DFT results

Compound & Symmetry & Case & Functional & Remark & Result & lab value \\
\hline
monoclinic TaMo$_{3}$S$_{7}$Se & No. 8 & - & r2SCAN+D3(BJ) & - & lattice constant a 25.25 Å; lattice constant b 3.229 Å; lattice constant c 5.597 Å; density 5.762 g/cm³; mean distance to the nearest neighbour 2.420 Å; β of the conventional cell 102.8 ° & - \\
tetragonal Ir-Cu-Al compound Ir$_{4}$Cu$_{3}$Al & No. 139 & - & r2SCAN & - & bulk modulus 257 GPa & - \\
delafossite CuGaO$_{2}$ & No. 166 & uniaxial strain ∥ [11$\bar{2}$0]: +0.75% & PBEsol & - & electron effective mass 0.47 electron masses & - \\
hexagonal Ti$_{4}$SnSiN$_{2}$ & No. 187 & - & PET-OMat-S (machine-learned potential) & - & shear modulus (Hill average) 91.34 GPa; Young's modulus (Hill average) 230.8 GPa; elastic constant C11 248.4 GPa; elastic constant C12 97.94 GPa; elastic constant C13 119.7 GPa; elastic constant C33 301.5 GPa & - \\
Zr3AlSe & Cmcm & on the lattice of Zr3AlS & PET-OMAD-S (machine-learned potential) & doubtful: it relaxed to a cell whose proportions differ from the given one's by over 8% & bulk modulus 127 GPa & - \\
cubic Zr-Ti-Co compound ZrTiCo$_{2}$ & No. 225 & - & r2SCAN+SOC & - & magnetic moment 0.46 μB per atom & - \\
rhombohedral ScGeSbSe$_{4}$ & No. 160 & - & LDA & doubtful: it includes the strain energy of another functional's geometry & formation energy -0.72 eV per atom & - \\
rhombohedral Pt-Au-Sn compound PtAuSn$_{6}$ & No. 148 & - & PET-OMAD-S (machine-learned potential) & - & lowest optical phonon at the zone centre (negative if imaginary) 26.70 cm⁻¹ & - \\
tetragonal silver lithium titanium sulfide Ag$_{2}$Li$_{2}$TiS$_{4}$ & No. 121 & uniaxial strain ∥ [001]: -1% & PBE0 & - & computed smallest direct gap 3.910 eV; median energy of the optical transitions 6.705 eV & - \\
monoclinic Co-Cu-Ni compound Co$_{2}$Cu$_{2}$Ni$_{3}$ & No. 8 & - & SevenNet-l3i5 (machine-learned potential) & - & volume 11.0 Å³ per atom & - \\
LiReO4 & I41cd & - & MACE-MPA-0+D3(BJ) (machine-learned potential) & - & formation energy -2.03 eV per atom & LiReO4 (phase not stated): formation enthalpy = -253.4 kcal/mol, or -1.831 eV/atom (298 K) \\
C22H4F8O2 & P-1 & at 6 GPa & r2SCAN+D3(BJ) & - & lattice constant a 4.808 Å; lattice constant b 4.778 Å; lattice constant c 13.98 Å; density 2.405 g/cm³; mean distance to the nearest neighbour 1.273 Å; shortest distance from H to its first shell of neighbours 1.072 Å & C22H4F8O2 (P-1): a = 4.894, b = 5.627, c = 14.684 Å (single crystal, 296 K, single-crystal X-ray diffraction, on the paper's own axes) \\
A-type Y$_{2}$O$_{3}$ & - & - & r2SCAN & - & elastic constant C33 183.3 GPa; elastic constant C44 88.05 GPa; Poisson's ratio (Hill average) 0.347; longitudinal speed of sound in a polycrystal 6.308 km/s; transverse speed of sound in a polycrystal 3.056 km/s; elastic Debye temperature 429.0 K & Y2O3 (Ia-3): Poisson's ratio = 0.29 (ceramic, Raytran yttria), longitudinal speed of sound = 6.88 km/s (at room temperature, by a pulse-echo method, on a polycrystal), Debye temperature = 460 K (approximate); Y2O3 (cubic, Ia-3): transverse speed of sound = 3.609 km/s (polycrystal, 298 K, resonance) \\
orthorhombic CO$_{2}$ & No. 64 & - & LDA & doubtful: the pseudopotential, basis or grid may have caused an error & computed band gap 6.71 eV & - \\
tetragonal hafnium manganese cadmium carbide Hf$_{2}$MnCdC & No. 123 & - & PBEsol & - & density of states within about 0.4 eV of the Fermi level 0.563 states/eV per atom; shear modulus (Hill average) 89.44 GPa; Young's modulus (Hill average) 230.0 GPa; elastic constant C11 359.0 GPa; elastic constant C12 47.36 GPa; elastic constant C13 106.3 GPa & - \\
monoclinic C$_{2}$H$_{8}$N$_{2}$ & No. 14 & - & rVV10 & doubtful & hole mass (harmonic mean over directions) 1.560 m_e & - \\
trigonal iridium cobalt lead oxide IrCoPbO$_{6}$ & No. 163 & - & mBEEF & doubtful: it includes the strain energy of another functional's geometry & formation energy -1.02 eV per atom & - \\
tetragonal Mg-Zn-Al compound Mg$_{2}$ZnAl & No. 99 & - & HSEsol & - & density of states within about 0.2 eV of the Fermi level 0.278 states/eV per atom; mean Fermi velocity 12.32 10⁵ m/s & - \\
tetragonal hafnium silicide Hf$_{2}$Si & No. 140 & - & r2SCAN & - & density of states within about 0.2 eV of the Fermi level 0.343 states/eV per atom; shear modulus (Hill average) 109.3 GPa; Young's modulus (Hill average) 262.9 GPa; elastic constant C11 274.4 GPa; elastic constant C12 87.23 GPa; elastic constant C13 79.56 GPa & - \\
tetragonal Ti-Nb-Fe compound Ti$_{3}$NbFe$_{2}$ & No. 123 & - & SevenNet-0 (machine-learned potential) & - & lowest optical phonon at the zone centre (negative if imaginary) 76.83 cm⁻¹ & - \\
BaPb3 & Pm-3m & - & r2SCAN & - & volume 33.3 Å³ per atom & - \\
C4H12Al2B12Cl12 & P21/c & at 2 GPa & HSE06+D3 & - & computed smallest direct gap 4.421 eV & - \\
tetragonal Ir-Co-Ni-Al compound Ir$_{2}$CoNiAl$_{4}$ & No. 123 & - & MACE-MPA-0 (machine-learned potential) & without LO-TO splitting & highest zone-center phonon 390 cm⁻¹ & - \\
ZnAs2Te & R3m & +1% biaxial strain in the (0001) plane, other dimensions held & r2SCAN+D4 & - & hole mass (harmonic mean over directions) 0.276 m_e; energy relative to the unstrained cell 1.890 meV/atom; mean in-plane stress, positive in tension 1.275 GPa & - \\
fluorite CaF$_{2}$ & - & uniaxial strain ∥ [111]: -1% & TASK & - & electron effective mass 2.21 electron masses & - \\
orthorhombic lanthanum ruthenium manganese silicide LaRuMnSi$_{2}$ & No. 22 & - & HSE06 & - & computed band gap 0.00 eV & - \\
orthorhombic Ta-W-Mo compound Ta$_{5}$WMo$_{6}$ & No. 71 & - & HSE06 & - & computed band gap 0.00 eV & - \\
triclinic C$_{6}$H$_{14}$N$_{4}$O$_{4}$Te$_{2}$ & No. 2 & pressure: 2 GPa & rVV10 & - & lowest optical phonon at the zone centre (negative if imaginary) 51.06 cm⁻¹ & - \\
rhombohedral Y-Zr-Rh-Zn compound YZr$_{2}$Rh$_{4}$Zn & No. 166 & in the unit cell of ScZr$_{2}$Rh$_{4}$Zn & TM & - & density of states within about 0.2 eV of the Fermi level 0.682 states/eV per atom & - \\
Nb2Os3Sn2 & R3m & - & r2SCAN & - & lattice constant a 4.467 Å; lattice constant c 21.70 Å; density 13.21 g/cm³; mean distance to the nearest neighbour 2.684 Å; shortest distance from Sn to its first shell of neighbours 2.667 Å; longest distance from Sn to its first shell of neighbours 3.301 Å & - \\
trigonal VTi$_{2}$SiC$_{4}$ & No. 156 & - & SCAN & - & density of states within about 0.2 eV of the Fermi level 0.406 states/eV per atom & - \\
tetragonal neptunium platinum germanide NpPt$_{2}$Ge$_{2}$ & No. 139 & - & MGGAC & not the ground state & computed band gap 0.00 eV & - \\